First-principles data

crystal	space group	case	theory	remark	ω_max(Γ) [1/cm]	observed
γ′-TaCo3	-	+2.4% (111) biaxial strain	r²SCAN	without LO-TO splitting	274	-
SrTa2Si2C	P4/mmm, tetragonal	-	HSE	without LO-TO splitting	666	-
ScMnNiPt	F-43m	on the lattice of ScMnRhPt	GGA-PBEsol	without LO-TO splitting	241	-
RbMgTlF4	I4mm, tetragonal	-1.2% (001) biaxial strain	r²SCAN	without LO-TO splitting	476	-
ZrTiWSi6	P2, monoclinic	-	PET-OMAD-S (machine-learned potential)	without LO-TO splitting	391	-
TiNbSi4	F222, orthorhombic	-	PET-OMat-S (machine-learned potential)	without LO-TO splitting	415	-
Ba2SrSeO6	Fm-3m, cubic	-	r2SCAN+D3(BJ)-ATM	without LO-TO splitting	733	-
YScZr	I4mm, tetragonal	-	GGA-PBEsol	without LO-TO splitting	192	-
AgCu2SbTe4	I-42m, tetragonal	+0.75% (110) biaxial strain	r²SCAN	without LO-TO splitting	169	-
YGaN2	P-4m2, tetragonal	-	GGA-PBEsol	without LO-TO splitting	602	-
CdRhNiPb	F-43m, cubic	-	MACE-MPA-0 (machine-learned potential)	without LO-TO splitting	142	-
Sr2Ag	I4/mcm, tetragonal	-	PET-OMat-S (machine-learned potential)	without LO-TO splitting	107	-
Hf2RhCu3	P4mm, tetragonal	-	r²SCAN	without LO-TO splitting	205	-
Nb2InC	R3m, rhombohedral	-	HSE	without LO-TO splitting	645	-
HBr phase III	-	at 1 GPa	r2SCAN+D3(BJ)	without LO-TO splitting	2245	-
Hf2SnS2Se4	P3m1, trigonal	+3% (0001) biaxial strain	PET-OMAD-S+D3(BJ) (machine-learned potential)	without LO-TO splitting	312	-
ordered In0.4Al0.6As0.6P0.4	Imm2, orthorhombic	at 2 GPa	GGA-PBEsol	without LO-TO splitting	420	-
La2Ir2Ni	Immm, orthorhombic	+1.5% (001) biaxial strain	HSE	without LO-TO splitting	224	-
ordered Ga0.2Al0.8P0.4As0.6	I-4m2, tetragonal	-0.75% axial strain in the [110] direction	r²SCAN	without LO-TO splitting	442	-
AgCdAlTe3	Cm, monoclinic	-	PET-OMat-S+D3(BJ) (machine-learned potential)	without LO-TO splitting	331	-
rock-salt GaTe	Fm-3m	-	DFT-LDA	without LO-TO splitting	92	GaTe (monoclinic layered, C2/m): highest zone-centre phonon 280 cm⁻¹ (300 K, Raman spectroscopy)
Sc2Pd2PBiO2	P4mm, tetragonal	-	GGA-PBEsol	without LO-TO splitting	544	-
TaNi5	F-43m, cubic	-	EAM (force field)	without LO-TO splitting	463	-
CdPt5P	P4/mmm, tetragonal	-	GGA-PBEsol	without LO-TO splitting	336	-
MoPtAl2	P4/mmm, tetragonal	-3% (001) biaxial strain	HSE	without LO-TO splitting	369	-
ZrScRh10	C2/m	-2.25% uniaxial strain along [100], other dimensions held	PET-OMAD-S (machine-learned potential)	without LO-TO splitting	271	-
Sc3NiCu2	Cmmm	-1.5% biaxial strain in the (001) plane	PET-OMat-S (machine-learned potential)	without LO-TO splitting	236	-
2H-WSe2	P63/mmc, hexagonal	shear strain of +2.25% between the [1-100] and [11-20] directions	GFN1-xTB (tight binding)	without LO-TO splitting	311	unstrained WSe2 (P63/mmc): highest zone-centre phonon 310 cm⁻¹ (resonant Raman scattering)
WPtRh	P4/nmm, tetragonal	-	HISS	without LO-TO splitting	263	-
ordered Sn0.5Ge0.2Si0.3	Imm2, orthorhombic	-	MACE-MPA-0 (machine-learned potential)	without LO-TO splitting	353	-
BaIn2	Imma	-1.5% biaxial strain in the (001) plane	HSE	without LO-TO splitting	145	-
layered hexagonal MgMoN2	-	shear strain of +6.75% between the [0001] and [11-20] directions	r2SCAN+D3(BJ)	without LO-TO splitting	825	-